DFT results

- wurtzite MgSe: LDA calculated band-gap energy 2.31 eV [experiment: MgSe (zinc blende, F-43m): band gap 4.05 eV (300 K)]
- rock-salt TiC in Fm-3m, at 3 GPa: GGA-PBE volume 10.1 Å³ per atom [experiment: TiC (Fm-3m) at ambient pressure: volume 10.13 Å³/atom (diffraction)]
- Bi2O2Se in I4/mmm, +0.8% biaxial strain in the (001) plane: HSE06@PBE calculated minimum direct energy gap 2.152 eV
- orthorhombic RbNa<sub>5</sub>S<sub>6</sub> in Amm2, (010) in-plane biaxial strain of +3%: WC reciprocal of the direction-averaged inverse hole effective mass 1.248 mₑ, total energy per atom referenced to zero strain 5.283 meV per atom, mean biaxial stress (tension positive) 1.073 GPa
- tetragonal VO<sub>2</sub> in I4<sub>1</sub>/amd, at 3 GPa: r²SCAN magnetic moment per atom 0.33 μB/atom
- Si3Ge3N8 in Pm, -2.25% biaxial strain in the (001) plane: GGA-PBEsol (remark: doubtful) reciprocal of the direction-averaged inverse hole effective mass 6.831 mₑ
- tetragonal ordered Ge<sub>0.5</sub>Si<sub>0.5</sub>S<sub>2</sub> in I-4: r²SCAN reciprocal of the direction-averaged inverse hole effective mass 1.216 mₑ
- CsCl-type RuSi in Pm-3m, +3% biaxial strain in the (110) plane, other dimensions held: r²SCAN min. optical phonon freq. at Γ (imag. as negative) 142.9 1/cm